Compound, Space group, System, Functional, Remark, Result, experimental value
rutile ZnF2, P42/mnm, +2.4% biaxial strain in the (001) plane, DFT-LDA, -, electron effective mass 0.43 mₑ, -
orthorhombic HfZrTi2O8, No. 21, -, DFT (PBEsol), -, electron effective mass 0.75 mₑ, -
Nb2WMoS8, Pmm2, "+3% uniaxial strain along [100], other dimensions held", PBE+D3(BJ), -, nearest-neighbor distance averaged over all atoms 2.425 Å; minimum distance from S to its nearest neighbors 2.405 Å; longest center-to-vertex distance in the S coordination polyhedron 2.465 Å, -
monoclinic IrNi3Si4, No. 6, under biaxial strain of -0.75% in the (010) plane, GFN1-xTB (tight binding), doubtful: it relaxed to a cell whose proportions differ from the given one's by over 8%, atomic volume 14.2 A^3/atom, -
tetragonal MnAl2Te4, No. 121, strained +5.4% in shear between [001] and [100], HSEsol, -, computed bandgap 1.86 eV, -
CsCl-type ZrOs, -, -, DFT (r2SCAN), without LO-TO splitting, maximum zone-center phonon frequency (no LO-TO splitting) 183 1/cm, -
rhombohedral InVO3, No. 161, -, WC, -, density of states N(E) averaged over approximately EF ± 0.2 eV 0.604 states/eV per atom; spin polarization ratio near the Fermi energy 96.51 %; maximum local spin moment 1.606 μ_B, -
MgZnO2, P-3m1, -1.2% uniaxial strain along [11-20], rigid-ion Morse (force field), -, minimum optical phonon frequency ω_min at the Γ point (imaginary modes negative) 90.17 1/cm, -
rhombohedral YAl3O6, No. 146, -, hybrid DFT (HSE06), -, computed bandgap 6.84 eV, -
C16 Zr2Ni, -, -, DFT (r2SCAN), -, formation energy from the elements -0.32 eV per atom, "formation enthalpy -93.61 kJ/mol (298 K, direct synthesis calorimetry)"
orthorhombic KLaHf2O6, No. 38, -, revPBE, -, atomic volume 14.5 A^3/atom, -
In2Ga3Al3N8, Cm, +1.5% uniaxial strain along [001], DFT (PBE), -, lattice parameter a 21.92 Å; b lattice parameter 3.249 Å; lattice parameter c 5.783 Å; theoretical density 5.276 g/cm^3; nearest-neighbor distance averaged over all atoms 1.951 Å; minimum distance from In to its nearest neighbors 2.110 Å, -
K2CaC2O6, R-3m, +1.5% biaxial strain in the (0001) plane, DFT (r2SCAN), -, εzz (z normal to the (0001) plane) -1.810 %, -
rock-salt CsH, No. 225, -, DFT (PBEsol), -, "orientationally averaged electronic relative permittivity εr,∞ 3.296", -
VOBrI, -, two-dimensional structure, DFT (PBE), doubtful, lattice parameter a 3.797 Å, -
W3Ag, P2/m, -, DFT (PBE), -, bulk elastic modulus 234 GPa, -
tetragonal ScSiGeNbO8, No. 119, -, HSE06+D3(BJ), -, "computed direct gap Eg,dir 5.172 eV", -
ScTaO4, Pnc2, +1.6% uniaxial strain along [001], DFT (r2SCAN), -, ΔE vs. the undeformed cell 1.662 meV atom⁻¹; uniaxial normal stress (compression negative) 2.856 GPa, -
tetragonal Ce2CuS4, No. 139, -, DFT (PBEsol), -, theoretical density 5.578 g/cm^3; nearest-neighbor distance averaged over all atoms 2.486 Å; lattice parameter a 4.367 Å; lattice parameter c 14.74 Å; Ce-site bond length averaged over the 9 nearest neighbours 3.015 Å, -
rhombohedral W4Mo, No. 166, "(0001)-plane biaxial strain: +2%, cell clamped out of plane", PET-OMAD-S (machine-learned potential), without LO-TO splitting, maximum zone-center phonon frequency (no LO-TO splitting) 219 1/cm, -
trigonal Ga2AlN3, No. 156, -, GW (G0W0 from PBE), -, computed bandgap 3.63 eV, "Ga2AlN3 (alloy, P63mc): band gap 4.09 eV (film, photoluminescence peak)"
vacancy-ordered double perovskite K2TiCl6, -, -, DFT (PBEsol), -, computed bandgap 2.04 eV, -
orthorhombic HfZr3N4, No. 65, -, DFT (PBEsol), -, density of states N(E) averaged over approximately EF ± 0.2 eV 0.333 states/eV per atom, -
cubic Li2VNbO6, No. 225, -, DFT (PBEsol), -, formation energy from the elements -2.35 eV per atom, -